{"compound": "Ga7AlSe5S3", "space_group": "P3m1", "system": "In-on-Ga substitution (site 4 of 7), substituted fraction x = 1/21", "method": "DFT (LDA)", "remark": "doubtful: it includes the strain energy of another functional's geometry", "ΔE_sub [eV]": 0.21}
{"compound": "Li2Ag2TiS4", "space_group": "I-42m", "system": "Sb substituting for Ti, 1 in 4", "method": "r2SCAN+D3(BJ)-ATM", "ΔE_sub [eV]": 5.87}
{"compound": "Rb2ZnGe(010) surface", "space_group": "Cmcm", "system": "19.6 Å thick film", "method": "vdW-DF2", "work function [eV]": 1.99}
{"compound": "Ti3Ir", "space_group": "Immm", "system": "neutral Ti-on-Ir antisite, Ti-rich case, periodic cell with 36 atoms", "method": "r2SCAN+SOC", "remark": "doubtful: it includes the strain energy of another functional's geometry", "energy of formation [eV]": 0.35}
{"compound": "Cu10Sn5Te13I2", "space_group": "P1", "system": "pair in the far arrangement", "method": "DFT-PBEsol", "remark": "doubtful: the average over energy may be far from the value at the Fermi level itself, and can even change the other way", "mean density of states in a window of roughly ±0.4 eV centred on EF [states/eV per atom]": 0.346}
{"compound": "gunningite (H2ZnSO5)", "system": "neutral S vacancy, supercell size: 36 atoms, reference: pure elements", "method": "optB88-vdW", "remark": "doubtful: it includes the strain energy of another functional's geometry", "energy of formation [eV]": 11.85}
{"compound": "HfTi4C2N3", "space_group": "C2/m", "system": "neutral N vacancy (next to 2 Hf and 4 Ti), 30-atom host supercell", "method": "DFT-r2SCAN", "mean radial shift ⟨Δr⟩ of the defect's first neighbours (negative if inward) [angstrom]": 0.069, "maximum host-atom displacement Δr_max [angstrom]": 0.126}
{"compound": "CrMn2Ni(110) surface", "space_group": "Fm-3m", "system": "4.0 Å thick film", "method": "DFT-r2SCAN", "magnetic moment [Bohr magnetons per atom]": 3.33}
{"compound": "AuCuIn", "space_group": "I4mm", "method": "DFT-r2SCAN", "unit-cell parameter a [angstrom]": 3.446, "lattice constant c [angstrom]": 8.610}
{"compound": "SrCaSi", "space_group": "F-43m", "method": "GLLB-SC", "remark": "doubtful", "harmonic mean of the directional hole effective masses [m0]": 0.719}
{"compound": "NdScO3", "space_group": "Pnma", "method": "DFT-HSE06", "calculated band gap [eV]": 5.43, "measured": "NdScO3 (Pnma): band gap = 5.52 eV (film, ellipsometry)"}
{"compound": "Ag9Cu", "space_group": "P4/mmm", "method": "HSEsol", "calculated band gap [eV]": 0.00}